First-principles data

According to r²SCAN+U, cuprous oxide in C2/m, monoclinic has a bulk modulus of 57 GPa. In the lab, Cu2O (cubic cuprite-type, Pn-3m) shows a bulk modulus of 114.4 GPa.
At the r2SCAN level, Fe3GaB2 in P6/mmm, hexagonal shows a bulk modulus of 137 GPa.
According to r2SCAN, Hf2MoAl3 in R-3m has a bulk modulus of 147 GPa.
At the r2SCAN level, Ni3GaTe2 in P63/mmc shows a bulk modulus of 45 GPa.
At the PBEsol level, Al8Mo11ReN24 in Amm2, orthorhombic shows a bulk modulus of 282 GPa.
According to r²SCAN+rVV10, BaHgS2 in Pa-3, cubic has a bulk modulus of 27 GPa.
According to r2SCAN, lithium tetrasilicate in P2_1/c, monoclinic has a bulk modulus of 60 GPa.
At the PBEsol level, Th2CH2 in P-3m1, trigonal shows a bulk modulus of 119 GPa.
At the PBEsol level, Sc4Mo12N21 in Cm, monoclinic shows a bulk modulus of 292 GPa.
At the r2SCAN level, Lu3Co34Ga33 in P4/m, tetragonal shows a bulk modulus of 165 GPa.
According to r²SCAN+rVV10, MgGe2TeSe2 in P-3m1 has a bulk modulus of 62 GPa.
According to r2SCAN, KPd8Se4Br8 in P-4m2, tetragonal has a bulk modulus of 19 GPa.
According to r²SCAN+rVV10, Y3Ge4SiBr in Pmmn, orthorhombic has a bulk modulus of 64 GPa.
At the r²SCAN+rVV10 level, PbBi30TcSe40S8 in P1, triclinic shows a bulk modulus of 30 GPa.
At the r²SCAN+rVV10 level, LiBa2BiTe in P6_3/mmc, hexagonal shows a bulk modulus of 31 GPa.
At the r2SCAN level, Mn2Co3Pt7 in P-3m1, trigonal shows a bulk modulus of 197 GPa.
At the r2SCAN level, NaBTeO5 in Pna21 shows a bulk modulus of 116 GPa.
At the r2SCAN level, ThCoGeN in P4/nmm, tetragonal shows a bulk modulus of 95 GPa.
According to r2SCAN, Bi2Si4O11 in P1, triclinic has a bulk modulus of 9 GPa.
According to r2SCAN, Ti3SnC2 MAX phase has a bulk modulus of 170 GPa.
According to r²SCAN+rVV10, BaLa6ThAs7S in P4/mmm has a bulk modulus of 72 GPa.
According to r2SCAN, Mo6NiZn3N2 in R32, rhombohedral has a bulk modulus of 252 GPa.
According to r2SCAN, Sc17Mo3TcO35F in P1, triclinic has a bulk modulus of 179 GPa.
According to r2SCAN, Mo3GaSi5 in Fdd2, orthorhombic has a bulk modulus of 201 GPa.
At the r2SCAN level, Al7Ta16NbO48 in Cmmm, orthorhombic shows a bulk modulus of 257 GPa.
At the r2SCAN level, TiMoGa6 in P4/mmm, tetragonal shows a bulk modulus of 131 GPa.
At the r2SCAN level, Mg6Sn7O20 in P-1, triclinic shows a bulk modulus of 151 GPa.
According to r²SCAN+U, Rb2V(PO4)2 in P-1, triclinic has a bulk modulus of 46 GPa.
According to r2SCAN, NbMo4B5 in I4_1/a, tetragonal has a bulk modulus of 313 GPa.
According to r2SCAN, KLuO2 in R-3m, rhombohedral has a bulk modulus of 96 GPa.
According to r²SCAN+U, TiV4O12 in P213 has a bulk modulus of 71 GPa.
At the r²SCAN+rVV10 level, In3AsSe3 in Pmn2_1, orthorhombic shows a bulk modulus of 32 GPa.